DFT-r2SCAN run on tetragonal zircon bismuth vanadate (I4₁/amd), +3% uniaxial strain along [001] finished: calculated lowest direct bandgap = 2.812 eV
DFT-HSE06 run on LaTe₂ (lanthanum ditelluride) (C2/m) finished: calculated lowest direct bandgap = 1.458 eV
DFT-HSE06 run on NaHS (sodium hydrosulfide) (R3m) finished: calculated lowest direct bandgap = 4.377 eV
M11 run on Cd1 Cs2 O2 (I4/mmm), on the lattice of Rb2CdO2 finished: calculated lowest direct bandgap = 8.095 eV
GLLB-SC run on Sc2InGaN4 (Amm2) finished: calculated lowest direct bandgap = 3.321 eV
DFT-HSE06 run on PbHfO₃ (lead hafnate) (R3m) finished: calculated lowest direct bandgap = 4.131 eV; vs experiment: PbHfO3 (perovskite, Pbam): band gap = 3.4 eV (optical measurement)
GW (G0W0 from r2SCAN) run on Hg1 Mg1 S2 (P3m1) finished: calculated lowest direct bandgap = 1.820 eV
DFT-HSE06 run on Ag2TeBr4I2 (I4/m) finished: calculated lowest direct bandgap = 1.295 eV